Simulation summary

Co4As4Te3Se (space group R3)
functional: MACE-MPA-0 (machine-learned potential)
bulk modulus B: 112 GPa

Sn4Pd2Ni (space group Cm, monoclinic)
functional: MACE-MPA-0 (machine-learned potential)
average volume per atom: 20 A^3/atom

SnReTeS2Se (space group Cm, monoclinic), +3% biaxial strain in the (010) plane
functional: r²SCAN
longest S–neighbour distance in the first coordination sphere: 2.584 angstrom
lattice strain perpendicular to the (010) planes: -0.719 %

Ta5ZrC4 (space group P3m1, trigonal)
functional: HSE06
lowest optical-branch frequency at the BZ center (negative for an imaginary mode): -70.73 1/cm

CuNaH2S2 (space group Pm, monoclinic)
functional: r²SCAN
formation energy: -0.5 eV/atom

FeRb2O4 (space group Cmcm, orthorhombic), spins alternating (001) planes
functional: PBEsol+U
remark: doubtful: it includes the strain energy of another functional's geometry
energy relative to the ferromagnetically initialized state: -0.36 meV per Fe atom

Al3Co2Fe (space group I4/mmm, tetragonal), I4/mmm order with 67% unlike pairs
functional: EAM (force field)
transverse acoustic velocity vT in polycrystalline form: 2.632 km s⁻¹
Debye temperature from elastic constants: 374.4 K

BiSe2 (space group P-1), at 2 GPa
functional: rVV10
remark: doubtful: the gap is so narrow that the bands may be inverted
hole effective mass (harmonic mean over directions): 0.209 mₑ

CrZrGe (space group I4/mmm, tetragonal), on the lattice of ZrVGe
functional: GGA-PBEsol
total magnetic moment per atom: 0.0 μ_B/atom

Cd4MnPd5 (space group P4/mmm), spins alternating (100) planes
functional: HSE06
DOS within ~0.4 eV of EF: 0.261 states/eV per atom
highest spin magnetic moment among all atomic sites: 4.514 Bohr magnetons

Ag2Cu2O3 (space group I41/amd), at 3 GPa
functional: r²SCAN
computed energy band gap: 0.0 eV
experiment: Ag2Cu2O3 (I41/amd): optical gap 2.2 eV (direct, RF magnetron sputtered film)

ScGeNO2 (space group Imma, orthorhombic)
functional: r²SCAN
average volume per atom: 10 A^3/atom

HgCr2N (space group Pmmn, orthorhombic), on the lattice of Cr2AuN
functional: r²SCAN
DOS within ~0.2 eV of EF: 0.714 states/eV per atom
spin polarization near the Fermi level: 53.92 %
highest spin magnetic moment among all atomic sites: 2.583 Bohr magnetons

NiPt2Ge3 (space group R3m, rhombohedral)
functional: GGA-PBEsol
DOS within ~0.2 eV of EF: 0.606 states/eV per atom

MoCl3 (space group Pm-3m, cubic)
functional: r²SCAN
average volume per atom: 27 A^3/atom
experiment: MoCl3 (C2/c): volume 22.32 Å³/atom (diffraction)

Al3Cu (space group P63/mmc, hexagonal)
functional: HSE06
computed energy band gap: 0.0 eV

PtSrP6 (space group C2/m, monoclinic)
functional: WC
formation energy: -0.5 eV/atom

GaNi2PtSc4 (space group R-3m, rhombohedral)
functional: PET-OMat-S (machine-learned potential)
formation energy: -0.7 eV/atom

Al5Co4Mo (space group P4/mmm, tetragonal), -1.2% biaxial strain in the (001) plane
functional: r2SCAN+SOC
average volume per atom: 12 A^3/atom

AlIn3Sb3P (space group P3m1, trigonal)
functional: GGA-PBEsol
formation energy: -0.1 eV/atom

Fe8S4TeSe3 (space group I4mm, tetragonal), +3.6% uniaxial strain along [100]
functional: mBEEF
DOS within ~0.4 eV of EF: 0.580 states/eV per atom

SnAu2Sb (space group P-6m2, hexagonal)
functional: OFR2
average volume per atom: 23 A^3/atom

PtFe2V3 (space group P3m1, trigonal)
functional: r²SCAN
remark: doubtful
total magnetic moment per atom: 0.4 μ_B/atom

MnFe3Te4 (space group P-42m)
functional: SevenNet-0 (machine-learned potential)
bulk modulus B: 13 GPa